First-principles data

Sr3BeN2O (P4/mmm)
functional: TPSS
harmonic mean of the directional hole effective masses: 0.703 m_0

rhombohedral ordered Cd0.75Hg0.25S0.5Te0.5 (R3m)
functional: optB86b-vdW
remark: doubtful: it includes the strain energy of another functional's geometry
formation energy from the elements: -0.40 eV atom⁻¹

Al5P3Sb2 (R3m)
functional: r²SCAN
volumetric mass density: 3.281 g cm⁻³
⟨d_NN⟩: 2.430 Å
cell length a: 4.063 Å
unit cell dimension c: 50.05 Å
mean bond length between the Al site and its 4 nearest neighbours: 2.497 Å

Li2YAlSe2S2 (C2)
functional: GGA-PBEsol
Hill shear modulus: 10.54 GPa
E_VRH: 28.85 GPa
ν_H: 0.368
speed of sound (longitudinal, polycrystalline): 4.015 km/s
transverse wave speed c_T in a polycrystalline solid: 1.834 km/s

monoclinic In4NSb2As (Cm)
functional: HSE
volume: 27.5 Å³/atom

tetragonal W2RhCu (I4/mmm)
functional: MACE-MPA-0 (machine-learned potential)
formation energy from the elements: 0.13 eV atom⁻¹

monoclinic NiC2N2SeS (Cm)
functional: HSE
computed bandgap energy: 2.32 eV

orthorhombic CsSnH (Ama2), [010]–[100] shear strain: +0.75%
functional: HSE
⟨d_NN⟩: 2.166 Å
shortest H–X distance (X in the first shell): 1.798 Å
longest H bond length in the first coordination shell: 1.798 Å

delafossite ScCuO2 (R-3m)
functional: vdW-DF-cx
volume: 12.7 Å³/atom
measured: volume = 12.75 Å³/atom (diffraction)

rhombohedral SrTl2O2 (R-3m)
functional: DFT-LDA
computed lowest direct bandgap: 1.650 eV

Zn6SeTe5 (Pmm2)
functional: Stillinger-Weber (force field)
incompressibility: 59 GPa

Co2Ge2STe3 (R3m), on the lattice of Sn2Ge2STe3
functional: GGA-PBEsol
min. optical phonon freq. at Γ (imag. as negative): 24.13 cm-1

monoclinic MgCd2ZnSO3 (Pm), [010] axis strained uniaxially by +1.6%
functional: HSE
cell length a: 5.619 Å
length of lattice vector b: 3.650 Å
unit cell dimension c: 6.201 Å
volumetric mass density: 5.153 g cm⁻³
⟨d_NN⟩: 2.081 Å
shortest Mg–X distance (X in the first shell): 1.989 Å

rhombohedral NaScPb2O6 (R3)
functional: MS2
remark: doubtful
harmonic mean of the directional hole effective masses: 3.058 m_0

cubic V6CuPd (Pm-3)
functional: SevenNet-0 (machine-learned potential)
formation energy from the elements: -0.03 eV atom⁻¹

trigonal CsKTiF6 (P312), in the unit cell of CsKZrF6
functional: r2SCAN+D3(BJ)
computed lowest direct bandgap: 5.541 eV

monoclinic GaClBrI (P2_1/m)
functional: rVV10
remark: without LO-TO splitting
highest Γ-point phonon frequency: 369 cm-1

Ag2Zn2AlGaTe6 (P1), at 1.5 GPa
functional: HSE
longest Al bond length in the first coordination shell: 2.663 Å
change in cell volume: -3.033 %

trigonal Ta2Nb2CN (P3m1), (0001) biaxial strain, ε = +2%
functional: r2SCAN+SOC
volume: 14.1 Å³/atom

orthorhombic Be2SnZn2Te5 (Imm2)
functional: r²SCAN
volume: 28.3 Å³/atom

BaAg2GeSSe3 (P1), +2% uniaxial strain along [100], other dimensions held
functional: r²SCAN
computed lowest direct bandgap: 0.726 eV

rhombohedral GaS (R-3m), [11-20]–[0001] shear strain: +0.75%
functional: DFT-LDA
min. optical phonon freq. at Γ (imag. as negative): 72.92 cm-1

hexagonal HfPt2Ga (P6_3/mmc)
functional: HSEsol
volume: 16.6 Å³/atom

tetragonal Sc2HfSnC (P4/mmm)
functional: OFR2
computed bandgap energy: 0.00 eV

tetragonal AlAs (P4_2/mnm), [110] axis strained uniaxially by -1.2%
functional: DFT-LDA
computed bandgap energy: 1.22 eV
measured: unstrained AlAs (F-43m): band gap = 2.16 eV (298 K)

orthorhombic TiNbRu4Al2 (Pmm2)
functional: HSE
computed bandgap energy: 0.00 eV

HfAl2Mn3 (P4/mmm)
functional: TASK
net magnetic moment μ: 1.66 Bohr magnetons per atom

orthorhombic ordered Cd0.5Hg0.5Te (Pmn2_1), P = 1 GPa
functional: r²SCAN
volume: 34.5 Å³/atom

MoIrGe (Imma)
functional: MACE-MPA-0 (machine-learned potential)
min. optical phonon freq. at Γ (imag. as negative): 28.11 cm-1

Ba2VO4 (I4/mmm), +2% biaxial strain in the (100) plane
functional: HSE
computed bandgap energy: 2.23 eV

Mg3ZnSn2O8 (P-3m1)
functional: GGA-PBEsol
remark: without LO-TO splitting
highest Γ-point phonon frequency: 722 cm-1

B2 PdCu (Pm-3m), (111) biaxial strain, ε = -1.5%
functional: MEAM (force field)
min. optical phonon freq. at Γ (imag. as negative): 164.5 cm-1